Computed values

PBEsol+SOC predicts that D019 Fe3Sn (P63/mmc) (-1% uniaxial strain along [1-100]) has a calculated band gap of 0.0 eV.
WC gives Al3 Fe2 Mn1 (P4/mmm, no. 123) a calculated band gap of 0.0 eV.
HSEsol+SOC predicts that Sr2OI2 (Ibam) has a calculated band gap of 4.0 eV.
HSE06 predicts that SnSi7 (P-4m2) (on the lattice of GeSi7) has a calculated band gap of 0.7 eV.
r²SCAN predicts that Ba6Se3TeS2 (C2/m) (-3% biaxial strain in the (001) plane) has a calculated band gap of 2.0 eV.
GW (G0W0@HSE06) gives As1 Ba1 Be1 H1 (P3m1, no. 156) a calculated band gap of 2.4 eV.
HSE03 gives Hg1 Sn1 (Pm-3m, no. 221) a calculated band gap of 0.0 eV. In the lab, Hg1 Sn1 (phase not stated) shows a band gap of 0 eV (a metal, no gap).
r²SCANh predicts that Al1 Ir1 Li1 Ta1 (F-43m, no. 216) (+4.5% biaxial strain in the (001) plane, other dimensions held) has a calculated band gap of 1.0 eV.
PBE0 predicts that Mg1 O3 Zn2 (P3m1, no. 156) (at 10 GPa) has a calculated band gap of 3.8 eV. As measured, Mg1 O3 Zn2 (alloy, P63mc) has a band gap of 3.99 eV (film, optical transmission).
LC-ωPBE gives Ag2Pb2S3 (C2/m) (on the lattice of Na2Pb2S3) a calculated band gap of 5.9 eV.
HSE06 predicts that Ca4 Se5 Sr2 Te1 (C2, no. 5) (+2.25% shear strain between [100] and [010]) has a calculated band gap of 2.8 eV.
HISS predicts that Hf1 Se3 (P2_1/m, no. 11) (-1.5% biaxial strain in the (001) plane) has a calculated band gap of 1.0 eV. Measurements on unstrained Hf1 Se3 (ZrSe3 type, P21/m) find an optical gap of 1.02 eV (diffuse reflectance spectroscopy).
r²SCAN predicts that Cs2Pb2BrCl5 (Cm) has a calculated band gap of 3.6 eV.
B1WC predicts that LiBiTe2 (R-3m) has a calculated band gap of 1.7 eV.
HSEsol gives Al1 Ga2 P2 Sb1 (I-4m2, no. 119) (at 4.5 GPa) a calculated band gap of 1.3 eV.
AM05 gives Ca1 Cl4 Cs1 Rb1 (I4mm, no. 107) a calculated band gap of 5.0 eV.
r²SCAN+D4 gives Na4HClBr2 (P2/m) a calculated band gap of 4.5 eV.
optB88-vdW gives Au1 Cd1 Cu1 Ge1 S3 Te1 (P1, no. 1) (remark: doubtful: the gap is so narrow that the bands may be crossed or inverted) a calculated band gap of 0.1 eV.
PBEsol gives Al1 Cu1 Nb1 Rh1 (P4mm, no. 99) a calculated band gap of 0.0 eV.
DD-r²SCANH predicts that c-In2O3 has a calculated band gap of 3.5 eV. In experiments on it, the band gap is 2.7 eV (300 K, indirect).
HSE06 predicts that ordered In0.5Al0.5P0.5Sb0.5 (R3m, no. 160) (on the lattice of InAlAsSb) has a calculated band gap of 0.2 eV.
SOGGA11-X predicts that LiSr4B3N6 (Im-3m) (on the lattice of LiCa4B3N6) has a calculated band gap of 5.6 eV.
GW (G0W0@HSE06) predicts that Au3 Se1 Ta1 Te3 (R3m, no. 160) has a calculated band gap of 1.7 eV.
HISS+SOC predicts that Cd1 Hg1 Mg1 S3 (Imm2, no. 44) has a calculated band gap of 2.4 eV.